Task: estimate the r2SCAN+rVV10 result for PdH (space group Fm-3m).
Answer: shear modulus of a randomly oriented polycrystal 41.9 GPa, isotropic Young's modulus 117 GPa, ν_iso 0.400, elastic constant C11 224 GPa, elastic constant C12 182 GPa and elastic constant C13 182 GPa

Q: What does HSE06+D3 give for geikielite (MgTiO3) (space group R-3)?
A: The shear modulus of a randomly oriented polycrystal is 102 GPa, the isotropic Young's modulus is 259 GPa, the ν_iso is 0.276, the elastic constant C11 is 369 GPa, the elastic constant C12 is 159 GPa and the elastic constant C13 is 100 GPa.

Task: estimate the BEEF-vdW result for rock salt PbSe.
Answer: shear modulus of a randomly oriented polycrystal 26.0 GPa, isotropic Young's modulus 65.1 GPa, ν_iso 0.253, elastic constant C11 108 GPa, elastic constant C12 11.8 GPa and elastic constant C13 11.8 GPa
Experimentally, it has a shear modulus of 25.3 GPa (300 K, from measured sound speeds, ultrasonic pulse-echo), a Young's modulus of 65.2 GPa (rock salt, ultrasonic sound velocity), a Poisson's ratio of 0.291 (isotropic average of measured elastic constants), a C11 of 123.7 GPa (300 K) and a C12 of 19.3 GPa (rock salt, 298 K).

Q: What does r2SCAN+rVV10 give for body-centered cubic Nb?
A: The shear modulus of a randomly oriented polycrystal is 25.8 GPa, the isotropic Young's modulus is 74.0 GPa, the ν_iso is 0.431, the elastic constant C11 is 258 GPa, the elastic constant C12 is 140 GPa and the elastic constant C13 is 140 GPa.
When Nb (Im-3m) is measured, the shear modulus is 38 GPa (bcc), the Young's modulus is 103 GPa, the Poisson's ratio is 0.38, the C11 is 242 GPa (bcc) and the C12 is 134 GPa (single crystal, 298 K, adiabatic).

Q: What does SCAN give for rock salt KF?
A: The shear modulus of a randomly oriented polycrystal is 18.2 GPa, the isotropic Young's modulus is 47.1 GPa, the ν_iso is 0.290, the elastic constant C11 is 82.2 GPa, the elastic constant C12 is 14.8 GPa and the elastic constant C13 is 14.8 GPa.
Experimentally, it has a shear modulus of 16.41 GPa (rock salt, 300 K, Hill average of single-crystal constants, ultrasonic pulse), a Young's modulus of 41 GPa, a Poisson's ratio of 0.275 (isotropic average of measured elastic constants), a C11 of 67.06 GPa (single crystal, 240 K) and a C12 of 14.6 GPa (NaCl structure, single crystal, 298 K, adiabatic, ultrasonic).

Task: estimate the DFT-LDA result for c-BAs.
Answer: shear modulus of a randomly oriented polycrystal 134 GPa, isotropic Young's modulus 309 GPa, ν_iso 0.151, elastic constant C11 290 GPa, elastic constant C12 75.9 GPa and elastic constant C13 75.9 GPa
As measured, it has a shear modulus of 128 GPa (zinc blende, single crystal, from measured elastic constants), a Young's modulus of 388 GPa (cubic, single crystal), a Poisson's ratio of 0.22 (cubic), a C11 of 291 GPa (single crystal, 295 K, picosecond interferometry) and a C12 of 79.5 GPa (cubic, single crystal, 298 K).

Q: What does vdW-DF2 give for forsterite (Mg2SiO4) (space group Pnma)?
A: The shear modulus of a randomly oriented polycrystal is 72.8 GPa, the isotropic Young's modulus is 181 GPa, the ν_iso is 0.240, the elastic constant C11 is 183 GPa, the elastic constant C12 is 64.0 GPa and the elastic constant C13 is 55.7 GPa.
In the lab, Mg2SiO4 (Pnma) shows a shear modulus of 81.1 GPa (forsterite (olivine), single crystal, 298 K, isotropic average), a Young's modulus of 201 GPa (orthorhombic, 293 K, polycrystal average from single-crystal data) and a Poisson's ratio of 0.24 (forsterite).

Q: What does DFT (PBE) give for C (space group Fd-3m)?
A: The shear modulus of a randomly oriented polycrystal is 518 GPa, the isotropic Young's modulus is 1111 GPa, the ν_iso is 0.0729, the elastic constant C11 is 1051 GPa, the elastic constant C12 is 125 GPa and the elastic constant C13 is 125 GPa.
In experiments on it, the shear modulus is 536 GPa (diamond, treated as isotropic solid), the Young's modulus is 1140 GPa (single crystal, GHz ultrasonic interferometry), the Poisson's ratio is 0.07 (diamond, indenter), the C11 is 1076.4 GPa (cubic, 298 K) and the C12 is 125 GPa (cubic, single crystal).

Task: estimate the r2SCANh result for Cr2GeC MAX phase.
Answer: shear modulus of a randomly oriented polycrystal 98.8 GPa, isotropic Young's modulus 245 GPa, ν_iso 0.238, elastic constant C11 302 GPa, elastic constant C12 115 GPa and elastic constant C13 80.6 GPa
Experiment gives Cr2GeC (P63/mmc) a shear modulus of 80 GPa (211 MAX phase), a Young's modulus of 200 GPa (polycrystal) and a Poisson's ratio of 0.29 (ultrasound).

Q: What does r2SCAN+rVV10 give for hexagonal WC (space group P-6m2)?
A: The shear modulus of a randomly oriented polycrystal is 301 GPa, the isotropic Young's modulus is 726 GPa, the ν_iso is 0.205, the elastic constant C11 is 748 GPa, the elastic constant C12 is 247 GPa and the elastic constant C13 is 178 GPa.
Experiment gives WC (P-6m2) a shear modulus of 280 GPa, a Young's modulus of 700 GPa (single crystal, whisker, along its axis), a Poisson's ratio of 0.22 (hexagonal), a C11 of 720 GPa (single crystal), a C12 of 254 GPa (single crystal, ultrasonic pulse-echo) and a C13 of 267 GPa (single crystal).

Task: estimate the B3LYP result for cubic Sc2O3 (space group Ia-3).
Answer: shear modulus of a randomly oriented polycrystal 87.4 GPa, isotropic Young's modulus 225 GPa, ν_iso 0.286, elastic constant C11 284 GPa, elastic constant C12 122 GPa and elastic constant C13 122 GPa
Measurements on it find a shear modulus of 90 GPa (cubic, 293 K), a Young's modulus of 228 GPa (polycrystal, 99.8% dense, ultrasonic pulse-echo) and a Poisson's ratio of 0.288 (polycrystal, 99.8% dense, ultrasonic pulse-echo).

Q: What does optB88-vdW give for diopside (CaMgSi2O6) (space group C2/c)?
A: The shear modulus of a randomly oriented polycrystal is 70.3 GPa, the isotropic Young's modulus is 175 GPa, the ν_iso is 0.242, the elastic constant C11 is 210 GPa, the elastic constant C12 is 74.3 GPa and the elastic constant C13 is 58.5 GPa.
When CaMgSi2O6 (C2/c) is measured, the shear modulus is 67 GPa (clinopyroxene, 298 K), the Young's modulus is 165 GPa (diopside, polycrystal, quasi-isotropic average) and the Poisson's ratio is 0.26 (diopside, polycrystal, quasi-isotropic average).